First-principles data

Compound	Symmetry	Functional	Shear modulus [GPa]	Young's modulus [GPa]	lab value
cubic In2Dy6C	Fm-3m	r²SCAN	44	106	-
Sc2In2S	R-3m	r²SCAN	27	73	-
K2Cu3Ge4SiO14	P-1	r2SCAN+U	35	89	-
tetragonal garnet CaGeO3	-	r²SCAN	67	172	CaGeO3 (Pnma): shear modulus = 109.5 GPa (ultrasonic interferometry with synchrotron X-rays)